Calculated properties

DFT-r2SCAN gives CrTiSi$_3$C$_5$ (P3m1, no. 156) (-0.5% (0001) biaxial strain) (remark: without LO-TO splitting) a highest-frequency Γ mode without LO–TO splitting of 835 cm^-1. r2SCAN+SOC predicts that CaScCu$_2$Ge$_2$ (P-3m1, no. 164) has a formation energy per atom of -0.62 eV per atom. HSE06+BSE gives AlB$_2$N$_3$ (P6$_3$mc, no. 186) (under 12 GPa) an E$_B$ of the lowest-lying direct exciton of 0.401 eV, an energy of the first bright exciton of 6.258 eV and a RI at 589 nm (incl. excitons) of 2.172. DFT-HSE06 gives GaAlAsSb (Pmm2, no. 25) a calculated VBM–CBM gap of 0.83 eV. HSE06+BSE gives CsCuCl$_2$ (R-3m, no. 166) an E$_B$ of the lowest-lying direct exciton of 2.921 eV and an energy of the first bright exciton of 3.583 eV. PET-OMat-S (machine-learned potential) gives YScGaN$_3$ (P3m1, no. 156) an elastic stiffness c44 of 61.66 GPa, a Poisson's ratio (Hill) of 0.356, a longitudinal acoustic velocity (polycrystalline average) of 6.616 km s⁻¹, a polycrystalline transverse sound velocity of 3.125 km s⁻¹ and an elastic Debye temperature θ$_D$ of 457.4 K. rVV10 predicts that Ga$_3$BiSeTe$_5$ (Cm, no. 8) has a lowest Γ-point phonon frequency excluding acoustic modes (imaginary reported as negative) of 16.84 cm^-1. HSEsol predicts that zirconium dialuminide (ZrAl$_2$) (P6/mmm, no. 191) (-1.5% [1-100] uniaxial strain) has a volume per atom of 17.5 Å³/atom. DFT (LDA) gives LiBa$_2$AgAs$_2$ (P-6m2, no. 187) a direction-averaged hole mass m$_h$ (harmonic mean) of 0.087 mₑ. WC gives YMoN$_3$ (Ama2, no. 40) (-1.5% (010) biaxial strain) a calculated VBM–CBM gap of 0.87 eV. DFT-r2SCAN gives Mg$_2$Hg$_2$ZnTe$_5$ (R3m, no. 160) a direction-averaged hole mass m$_h$ (harmonic mean) of 0.176 mₑ. PET-OMat-S (machine-learned potential) gives rock-salt barium telluride (Fm-3m, no. 225) (-1.5% (110) biaxial strain) a strain energy per atom of 3.494 meV/atom and an average in-plane stress (tensile positive) of -0.850 GPa. DFT-HSE06 gives ScAgS$_2$ (P-42$_1$m, no. 113) a highest Γ-point phonon frequency of the simulation cell of 312.5 cm^-1. DFT (LDA) predicts that Ti$_4$Co$_3$Cu (Pmmm, no. 47) (remark: doubtful: it includes the strain energy of another functional's geometry) has a formation energy per atom of -0.30 eV per atom. DFT-PBEsol gives Na$_2$HfSO$_6$ (R-3, no. 148) a static dielectric constant κ of 24.8. DFT-PBEsol predicts that BAl$_4$As$_4$Sb (I-4m2, no. 119) (remark: doubtful: the gap is so narrow that the bands may be inverted) has a m$_e$* of 0.16 mₑ. DFT-HSE06 predicts that CaPb$_2$WO$_6$ (C2/m, no. 12) has a calculated VBM–CBM gap of 3.05 eV. GFN1-xTB (tight binding) predicts that Ga$_3$P$_2$As (P3m1, no. 156) (+1.5% (0001) biaxial strain) has a strain energy per atom of 4.251 meV/atom and an average in-plane stress (tensile positive) of 1.938 GPa. DFT-PBEsol predicts that ScIn$_2$AlN$_4$ (R-3m, no. 166) has a m$_e$* of 0.48 mₑ. HSE03 predicts that KLiS (P6$_3$/mmc, no. 194) has a calculated min. direct gap of 3.564 eV. DFT-HSE06 predicts that hexagonal lithium peroxide (P6$_3$/mmc, no. 194) (-1% (11-20) biaxial strain) has a calculated VBM–CBM gap of 4.50 eV. In experiments on unstrained LiO (P63/mmc), the optical gap is 3.0 eV (powder, 295 K, UV/Vis diffuse reflectance). DFT-r2SCAN predicts that CdHg$_2$Zn$_2$Te$_5$ (R3m, no. 160) has a direction-averaged hole mass m$_h$ (harmonic mean) of 0.110 mₑ. DFT (LDA) gives Ga$_5$P$_2$As$_3$ (C2, no. 5) a direction-averaged hole mass m$_h$ (harmonic mean) of 0.117 mₑ. DFT-r2SCAN gives YLaAl$_2$Si$_2$ (P-3m1, no. 164) a formation energy per atom of -0.69 eV per atom.